{"compound": "K2Au3", "space_group": "Immm", "system": "(001) biaxial strain, ε = +3.6%", "method": "DFT (r2SCAN)", "V/N [Å3/atom]": 28, "measured": "unstrained K2Au3 (Immm): volume = 27.04 Å³/atom (diffraction)"}